{"compound": "Ag2Tl2AsCl", "space_group": "Pmn2_1", "system": "uniaxial strain ε = -1% along [001]", "method": "PBE", "lattice parameter a [angstrom]": 4.606, "length of lattice vector b [angstrom]": 9.225, "unit cell dimension c [angstrom]": 8.208, "density [g cm⁻³]": 6.997, "average nearest-neighbor distance ⟨d_NN⟩ [angstrom]": 2.684, "shortest center-to-vertex distance in the Ag coordination polyhedron [angstrom]": 2.433}
{"compound": "CsCaI2Br", "space_group": "Pmmm", "system": "+2% biaxial (001) strain at constant perpendicular cell length", "method": "HSE06@PBE", "calculated electronic band gap [eV]": 4.7}
{"compound": "InGa3O6", "space_group": "R3", "system": "+1.2% uniaxial strain along [0001]", "method": "PET-OMAD-S (machine-learned potential)", "remark": "without LO-TO splitting", "highest-frequency Γ mode without LO–TO splitting [cm^-1]": 639}
{"compound": "H2CdSnO4", "space_group": "Pm", "method": "LDA", "remark": "doubtful", "orientationally averaged effective hole mass (harmonic average) [mₑ]": 1.619}
{"compound": "Rb2CuV2O7", "space_group": "Cc", "method": "PBE+U", "largest on-site spin moment [μ_B]": 0.550}
{"compound": "NbW2Si6", "space_group": "C222", "system": "uniaxial strain ε = +2% along [100]", "method": "r²SCAN", "density of states within about 0.2 eV of the Fermi energy [states/eV per atom]": 0.232, "strain energy E_s [meV atom⁻¹]": 6.335, "applied uniaxial stress (σ > 0 for tension) [GPa]": 7.180}
{"compound": "NbMoTe4", "system": "atomically thin sheet", "method": "MS2", "density of states within about 0.2 eV of the Fermi energy [states/eV per atom]": 0.665}
{"compound": "SnGeTe2", "space_group": "R-3m", "method": "LDA", "lowest zone-center optical phonon frequency (negative if imaginary) [cm^-1]": -45.55}
{"compound": "ScInO3", "space_group": "R3c", "system": "(10-10)-plane biaxial strain: +0.5%", "method": "MACE-MPA-0 (machine-learned potential)", "volume [Å3/atom]": 13}
{"compound": "Sc2LuAlO6", "space_group": "P-6m2", "system": "uniaxial strain ∥ [0001]: +3%, transverse dimensions constant", "method": "r²SCAN", "calculated lowest direct bandgap [eV]": 4.057}
{"compound": "Zn7S4Se3", "space_group": "R3m", "system": "ordering with R3m symmetry, 43% of pairs unlike", "method": "PBE", "remark": "doubtful: it includes the strain energy of another functional's geometry", "formation energy from the elements [eV/atom]": -0.7}
{"compound": "Mg3Zn4O7", "space_group": "R3m", "system": "+2% biaxial strain in the (11-20) plane", "method": "rigid-ion Morse (force field)", "volume [Å3/atom]": 12}
{"compound": "Sn3GeO8", "space_group": "I-42m", "system": "(001)-plane biaxial strain: +1.2%", "method": "r²SCAN", "calculated lowest direct bandgap [eV]": 1.589}
{"compound": "Al4SeS3", "space_group": "P-3m1", "system": "ordering with P-3m1 symmetry, 17% of pairs unlike", "method": "PBEsol0", "calculated electronic band gap [eV]": 2.6}
{"compound": "eitelite Na2MgC2O6", "expt.": "volume 10.52 Å³/atom (diffraction)", "method": "PBEsol", "volume [Å3/atom]": 10}
{"compound": "tellurium", "space_group": "Cmmm", "expt.": "Te (hcp): density 6240 kg/m³", "method": "PBE+D3(BJ)", "density [g cm⁻³]": 6.782, "average nearest-neighbor distance ⟨d_NN⟩ [angstrom]": 3.142, "lattice parameter a [angstrom]": 4.318, "length of lattice vector b [angstrom]": 4.605, "unit cell dimension c [angstrom]": 3.142, "shortest interatomic distance involving Te [angstrom]": 3.142}
{"compound": "Pb2InVO6", "space_group": "Pmm2", "system": "+2% biaxial strain in the (001) plane", "method": "r²SCAN", "calculated electronic band gap [eV]": 1.5}
{"compound": "Pb5Se3Te2", "space_group": "C2/m", "method": "r²SCAN", "calculated lowest direct bandgap [eV]": 0.782}
{"compound": "MnCoNi6", "space_group": "P4/mmm", "system": "uniaxial strain ε = +1% along [001]", "method": "PBEsol", "volume [Å3/atom]": 11}
{"compound": "Sr2ZrVO6", "space_group": "P4/mmm", "system": "(001)-plane biaxial strain: +4.5%", "method": "WC", "calculated electronic band gap [eV]": 0.0}
{"compound": "dicobalt silicide", "space_group": "P6_3/mmc", "system": "external pressure of 16 GPa", "expt.": "Co2Si (Pnma) at ambient pressure: volume 10.89 Å³/atom (diffraction)", "method": "rev-vdW-DF2", "volume [Å3/atom]": 10}
{"compound": "luzonite-type InGa3As4", "method": "r²SCAN", "remark": "without LO-TO splitting", "highest-frequency Γ mode without LO–TO splitting [cm^-1]": 251}
{"compound": "BaCaTi2O6", "space_group": "Fm-3m", "method": "r²SCAN", "calculated lowest direct bandgap [eV]": 2.240}
{"compound": "LaRu3Si2", "space_group": "P6/mmm", "system": "+2% biaxial (10-10) strain at constant perpendicular cell length", "method": "PET-OMat-S (machine-learned potential)", "strain energy E_s [meV atom⁻¹]": 15.86, "average of the two in-plane principal stresses (tension taken as positive) [GPa]": 7.096}